Calculated properties

Formula	Symmetry	Case	Functional	Remark	Result	measured
BaIn2Te4	-	2D form	r2SCAN	-	electron affinity χ 5.06 eV	-
GeS2SeSnTe	-	2D form	PBE+rVV10L	doubtful	density of states within about 0.2 eV of the Fermi energy 0.212 states/eV per atom	-
ordered Mg0.5Zn0.5O	#166	-	PET-OMat-S (machine-learned potential)	-	atomic volume 9.9 Å^3/atom	-
aktashite (As4Cu6Hg3S12)	-	uniaxial [0001] strain of -1.5%	MACE-MPA-0+D3(BJ) (machine-learned potential)	-	atomic volume 20.0 Å^3/atom	unstrained As4Cu6Hg3S12 (R3): volume = 20.31 Å³/atom (diffraction)
zinc-blende aluminum monophosphide	#216	-	GFN1-xTB (tight binding)	-	atomic volume 21.5 Å^3/atom	-
ordered Ge0.5Si0.5O2	#109	biaxially strained by -1% in the (001) plane	PBEsol	-	E_strained − E_unstrained 2.560 meV/atom; ⟨σ∥⟩ (tension positive) -4.590 GPa	-
Hf3TiO8	P-4m2	on the lattice of Hf3ZrO8	PBEsol	-	nearest-neighbor distance averaged over all atoms 2.030 angstrom; ⟨dNN⟩ (Ti site, 4-fold coordination) 1.994 angstrom	-
titanium(IV) oxide (TiO2)	#152	lattice fixed to that of SnO2	LDA	-	CBM effective mass 3.40 mₑ	unstrained TiO2 (anatase, I41/amd): electron mass = 1 m_e (single crystal)
AlCo4GaO7	#194	-	PBE+U	-	maximum local spin moment 2.670 μB	-
BeCd2HgTe4	#25	-	PBEsol	-	frequency of the lowest Γ-point optical mode (negative values denote imaginary frequencies) 24.11 cm-1	-
Bi6GaIn5	#115	-	PBEsol	doubtful	density of states within about 0.4 eV of the Fermi energy 0.272 states/eV per atom	-
C2HfTa	#123	lattice fixed to that of TiTaC2	TPSS	-	density of states within about 0.2 eV of the Fermi energy 0.249 states/eV per atom; ⟨vF⟩ 8.392 10⁵ m/s	-
Ti4S4SeTe3	Pm	-	HSE06	-	calculated bandgap 0.00 eV	-
ordered Sn0.25Ge0.75	#186	+3% [0001] uniaxial strain, lateral dimensions fixed	PBE	-	calculated bandgap 0.00 eV	-
hexagonal diamond elemental tin	#194	biaxially strained by -1% in the (11-20) plane	PBEsol	without LO-TO splitting	top zone-centre optical mode 191 cm-1	unstrained Sn (β-Sn, I41/amd): highest zone-centre phonon = 132.5 cm⁻¹ (Γ5 mode, neutron scattering)
Fe2Y	#227	-	PBEsol	-	theoretical density 7.325 g/cm3; nearest-neighbor distance averaged over all atoms 2.669 angstrom; unit-cell parameter a 7.139 angstrom; ⟨dNN⟩ (Y site, 16-fold coordination) 2.992 angstrom	a = 7.363 Å (MgCu2 type (C15))